First-principles data

compound; space group; method; remark; formation energy from the elements [eV per atom]; measured
Ba2ZnAsSb; P2_1/m; DFT (r2SCAN); -; -1.09; -
YRu2Cu2C; P4/mmm; BLYP; doubtful: it includes the strain energy of another functional's geometry; -0.13; -
GaS; R-3m; DFT-LDA; -; -0.72; GaS (P63/mmc): formation enthalpy -1.01 eV/atom (298 K, combustion calorimetry)
Hf2TiCN; R3m; vdW-DF-cx; doubtful: it includes the strain energy of another functional's geometry; -1.33; -
Bi3SbGe2O10; P1; MACE-MPA-0 (machine-learned potential); -; -1.60; -
TiSi; Cmcm; DFT-LDA; -; -0.85; TiSi (Pnma): formation enthalpy -143 kJ/mol (mass spectrometry)
AgAlSnS4; I-4; r²SCAN+SOC; -; -0.73; -
KMgAs; P4/nmm; DFT (PBEsol); -; -0.68; -